DFT results

[r²SCAN] MnRh2Ga (space group P4/mmm), substitutional In on the Ga site (In_Ga), 1/8 substitution: substitution energy = 0.74 eV
[r²SCAN+D3(BJ)] K2HOCl(010) slab (space group P21/m), 8.3 Å thick layer: surface energy = 0.39 J/m²
[r²SCAN] Tl2HgSnTe4 (space group I-42m), (100) surface, 4.2 Å film: calculated smallest direct gap = 1.024 eV
[r²SCAN] TlSe-type In0.5Ga0.5Se: volume = 25.8 Å³ per atom
[GGA-PBEsol] CaRh2Al2 (space group P4/nmm): calculated band gap = 0.00 eV
[HSEsol] WFe2Ni (space group I-4m2), (100) surface, 3.6 Å film (remark: doubtful: it includes the strain energy of another functional's geometry): surface energy = 2.53 J/m²
[r²SCAN] LiInRh4O8 (space group F-43m): lattice constant a = 8.648 Å
[r²SCAN] Cs4AuBr3 (space group Cmmm), neutral Br vacancy (site 2 of 2), 32-atom cell, from the pure elements: formation energy = 4.36 eV
[optB86b-vdW] Pt3Pd3GeSi2 (space group P3): density of states within about 0.4 eV of the Fermi level = 0.222 states/eV per atom
[GGA-PBEsol] K2AcBiSe4 (space group P2/m), neutral vacancy on the Bi sublattice (V_Bi), simulation box of 32 atoms: net spin moment of the cell = 2.941 μB, largest spin moment on one atom = 0.254 μB
[GGA-PBEsol] Ti4CuGaN2 (space group P-6m2), Au substituting for Cu, 1 in 4: density of states within about 0.4 eV of the Fermi level = 0.543 states/eV per atom
[GGA-PBEsol] Sr2Pt3AuSi4 (space group P-4m2): density of states within about 0.4 eV of the Fermi level = 0.424 states/eV per atom
[LDA] ZnC4H4O4 (space group C2), substitutional N on the C site (N_C) (3-fold site), 1/16 substitution (remark: doubtful: it includes the strain energy of another functional's geometry): substitution energy = 3.14 eV
[HSE06] Sc3Cu2Zn3 (space group P-62m), neutral interstitial He atom (He_i), simulation box of 24 atoms: density of states within about 0.4 eV of the Fermi level = 0.536 states/eV per atom
[r²SCAN] Ir5Pt (space group Cmmm), (010) surface, 5.8 Å film: surface energy = 3.28 J/m²
[r²SCAN] ErCuSi (space group P63/mmc): density of states within about 0.4 eV of the Fermi level = 1.167 states/eV per atom, spin polarisation near the Fermi level = -66.35 %, largest spin moment on one atom = 2.962 μB; vs lab value: ordered moment = 9.1 μB (for Er, neutron powder diffraction)
[r²SCAN+SOC] NbW, thin (111)-oriented layer, around 7 angstroms thick, outermost niobium swapped out for vanadium: density of states within about 0.2 eV of the Fermi level = 0.789 states/eV per atom, largest spin moment on one atom = 1.944 μB, largest orbital moment on one atom, in size = 0.146 μB
[MS-B86bl] AgCd2GaO4(100) slab (space group I-42m), 12.8 Å thick layer: electron affinity = 6.07 eV
[r²SCAN] AgGaSTe (space group Cc): hole mass (harmonic mean over directions) = 0.269 m_e
[EV93] MgScZr(100) slab (space group I4mm), 8.0 Å thick layer: work function = 2.82 eV
[BEEF-vdW] LaPdNiSb2 (space group P4/nmm), (100) surface, 6.8 Å film: work function = 4.19 eV
[HISS] V4InC2Sb (space group P-6m2), Hg substituting for In, 1 in 4: density of states within about 0.4 eV of the Fermi level = 0.443 states/eV per atom
[r²SCAN] Cs2TcBr4I2(100) slab (space group I4/mmm), 15.5 Å thick layer: density of states within about 0.2 eV of the Fermi level = 1.541 states/eV per atom
[rVV10] MgMn2Cl6 (space group C2/m) (remark: not the ground state): shear modulus (Hill average) = 12.30 GPa, Young's modulus (Hill average) = 31.80 GPa, largest spin moment on one atom = 4.489 μB, Poisson's ratio (Hill average) = 0.293